{"compound": "spessartine (Mn3Al2Si3O12)", "method": "revPBE", "volume [Å³ per atom]": 10.3, "expt.": "volume 9.79 Å³/atom (261 K, diffraction)"}
{"compound": "Cs2ZnGe3S8", "space_group": "P2_1/c", "method": "PBE0", "remark": "it relaxed far from the starting structure", "volume [Å³ per atom]": 30.2, "expt.": "volume 27.55 Å³/atom (293 K, diffraction)"}